Computed values

Within PBE, In3AlP2As2 (R3m) (+1.5% uniaxial strain along [1-100], other dimensions held) is found to have a computed smallest direct gap of 0.216 eV.

Within HSE06@PBE, HfZrSnO6 (P3m1) (at 2.5 GPa) is found to have a computed smallest direct gap of 4.658 eV.

cobalt(II) aluminate (Fd3̄m) was studied in PBEsol, where its computed smallest direct gap equals 0.883 eV. In the lab, CoAl2O4 (Fd-3m) shows a band gap of 3.9 eV (powder, nanostructure, diffuse reflectance).

Within rev-vdW-DF2, Ge₂Sc₂Te₅ (P3̄m1) is found to have a computed smallest direct gap of 0.586 eV.

Mg2PBr (P3m1) (-3.6% biaxial strain in the (0001) plane) was studied in GW (G0W0@LDA), where its computed smallest direct gap equals 2.566 eV.

SiGe (I4̄m2) was studied in GW (G0W0@PBE), where its computed smallest direct gap equals 1.049 eV.

Within PBE, cubic double perovskite barium yttrium niobate ((111) plane strained biaxially by +1%) is found to have a computed smallest direct gap of 2.932 eV. Experimentally, unstrained Ba2YNbO6 (Fm-3m) has a band gap of 3.8 eV (powder, diffuse reflectance).

ScGe₂SbTe₅ (P3m1) was studied in vdW-DF-cx, where its computed smallest direct gap equals 0.379 eV.